Simulation summary

With r2SCAN, we obtain for lead germanide (PbGe$_3$) in R3m (at the lattice parameters of SnGe$_3$) a wavenumber of the lowest-lying optical phonon at the Brillouin zone centre (negative if imaginary) of 25.15 cm^-1.
Calculations on potassium gallium hydride (K$_2$GaH$_5$) in P4/mmm with N12 (remark: without LO-TO splitting) yield a top zone-centre optical mode of 1429 cm^-1.
With PBEsol, we obtain for Ba$_3$STe$_2$ in I4/mmm a hole effective mass (harmonic mean over directions) of 0.364 m_e, a G$_H$ of 19.71 GPa, a modulus of elasticity (Hill average) of 49.78 GPa, a c$_{11}$ of 59.06 GPa and a c$_{12}$ of 33.35 GPa.
With HSE06, we obtain for tetragonal BaO$_2$ (uniaxial [110] strain of -0.75%) a calculated band-gap energy of 3.8 eV.
Calculations on C$_4$Te$_6$ in P2$_1$/c with HSE06+D3(BJ) yield a calculated E$_g$^dir of 0.963 eV.
With PBEsol, we obtain for cobalt titanium silicide (Co$_2$TiSi$_2$) in I4/mmm a c$_{33}$ of 361.3 GPa, a c$_{44}$ of 89.54 GPa, a direction-averaged Drude plasma frequency of 4.372 eV, a Drude ħω_p (ab-plane component) of 3.672 eV, a Drude plasma energy ħω_p along the c axis of 5.511 eV and a direction-averaged resistivity scaling figure of merit (ρ$_{0λ}$) of 10.99 10⁻¹⁶ Ω m².
Calculations on iron zinc telluride (FeZn$_3$Te$_4$) in P$\bar{4}$2m with r2SCAN yield a net spin moment of 0.0 μ_B/atom.
With MACE-MPA-0 (machine-learned potential), we obtain for the Ti-Mn-Ga compound TiMn$_2$Ga in Fm$\bar{3}$m (+2.4% (001) biaxial strain, out-of-plane dimension fixed) a total energy per atom referenced to zero strain of 12.53 meV per atom and a ⟨σ$_∥$⟩ (tension positive) of 5.799 GPa.
Calculations on the W-Ru-Al compound WRuAl in P3$_1$12 with PBEsol (remark: without LO-TO splitting) yield a top zone-centre optical mode of 364 cm^-1.
With PET-OMat-S (machine-learned potential), we obtain for titanium tantalum aluminum carbide (Ti$_2$TaAlC$_2$) in P6$_3$mc a c$_{44}$ of 129.7 GPa, a Poisson's ratio (Voigt–Reuss–Hill average) of 0.205, a longitudinal sound speed in the polycrystalline material of 6.971 km s⁻¹, an isotropic aggregate V$_S$ of 4.247 km s⁻¹ and a Debye temperature from elastic wave velocities of 594.0 K.
With PBEsol, we obtain for Cd4Co in I4/m (+1.5% biaxial strain in the (001) plane) (remark: without LO-TO splitting) a top zone-centre optical mode of 205 cm^-1.
Calculations on the Cu-Al compound Cu$_5$Al$_3$ in Cmmm with r2SCAN yield a volume per atom of 12 A^3/atom.
Calculations on PdAu5 in Cmmm with PBEsol yield a volume per atom of 17 A^3/atom.
Calculations on LaAgCdP2 in P3m1 with PET-OMAD-S (machine-learned potential) yield a B$_0$ of 75 GPa.
With PET-OMat-S (machine-learned potential), we obtain for the Ba-Cd compound BaCd$_5$ in P6/mmm a formation energy of -0.2 eV atom⁻¹.
With r2SCAN, we obtain for NaLuS2 in R-3m (-3% biaxial strain in the (0001) plane) a unit-cell parameter a of 3.769 Å, a unit-cell parameter c of 20.20 Å, a density ρ of 5.254 g/cm3, an average nearest-neighbor distance of 2.706 Å, a minimum distance from S to its nearest neighbors of 2.657 Å and a maximum first-shell S–neighbour separation r$_{max}$ of 2.851 Å. Experiment gives unstrained NaLuS2 (R-3m) a = 3.891, c = 19.85 Å (300 K, diffraction).
Calculations on chalcopyrite AgAlS$_2$ with PBEsol+D3(BJ) yield a static ε$_r$ of 8.
Calculations on Sc$_2$SiTe in R3m (at the lattice parameters of Sc$_2$GeTe) with r2SCAN (remark: doubtful) yield a phonon-induced electrical resistivity parallel to the basal plane at 300 K of 39.45 micro-ohm cm, a phonon-limited electrical resistivity ρ$_c$ at 300 K of 36.40 micro-ohm cm, an electron-phonon coupling strength λ of 0.123 and a mean free path l$_e$ of conduction electrons at 300 K of 17.20 nm.
Calculations on ordered In$_{1.5}$Ga$_{0.5}$S$_{1.5}$Se$_{1.5}$ in R3 with PBEsol yield a unit-cell parameter a of 6.632 Å, a unit-cell parameter c of 17.83 Å, a density ρ of 5.482 g/cm3 and an average nearest-neighbor distance of 2.558 Å.
Calculations on the W-Pt compound WPt$_2$ in Immm (-2.25% strain along [100], no Poisson relaxation) with EAM (force field) yield a wavenumber of the lowest-lying optical phonon at the Brillouin zone centre (negative if imaginary) of 70.91 cm^-1.
With r2SCAN, we obtain for ordered AlP$_{0.25}$As$_{0.75}$ in R3m (+2% (0001) biaxial strain) a unit-cell parameter a of 4.057 Å, a unit-cell parameter c of 38.60 Å, a density ρ of 3.292 g/cm3, an average nearest-neighbor distance of 2.436 Å, a minimum distance from As to its nearest neighbors of 2.458 Å and a maximum first-shell As–neighbour separation r$_{max}$ of 2.476 Å.
Calculations on the Ag-Ir-Cu compound Ag$_4$IrCu in I422 with LAK (remark: doubtful: it includes the strain energy of another functional's geometry) yield a formation energy of 0.3 eV atom⁻¹.
Calculations on the Sc-Cu-Cd compound ScCu$_4$Cd in F$\bar{4}$3m (+2.4% (110) biaxial strain) with r2SCAN yield a volume per atom of 15 A^3/atom.
Calculations on normal spinel MgAl$_2$O$_4$ (-1.6% (111) biaxial strain) with PBEsol yield a calculated band-gap energy of 5.4 eV.
Calculations on the Ca-Ir-Zn compound CaIrZn in Imma with PET-OMAD-S (machine-learned potential) yield a formation energy of -0.4 eV atom⁻¹.
With r2SCAN+SOC, we obtain for Ti4As5 in I4/m a volume per atom of 19 A^3/atom.
With EAM (force field), we obtain for the Pd-Co compound Pd$_7$Co in Fm$\bar{3}$m (remark: without LO-TO splitting) a top zone-centre optical mode of 230 cm^-1.
Calculations on Rb$_2$CaI$_3$Cl in Immm with EV93 yield a calculated band-gap energy of 4.6 eV.
With HSE06, we obtain for ordered Ga$_{0.6}$Al$_{0.4}$As$_{0.6}$P$_{0.4}$ in Cm (+0.75% shear deformation between [001] and [010]) (remark: without LO-TO splitting) a top zone-centre optical mode of 435 cm^-1.
Calculations on Sc$_2$GeTe in R$\bar{3}$m with r2SCAN yield a volume per atom of 23 A^3/atom.
Calculations on yttrium indium oxide (YInO$_3$) in P6$_3$cm with vdW-DF2 yield a volume per atom of 15 A^3/atom. As measured, it has a volume of 13.86 Å³/atom (diffraction).
Calculations on CuZnHgBTe$_4$ in I$\bar{4}$ with LDA yield a conduction-band effective mass of 0.08 m_e.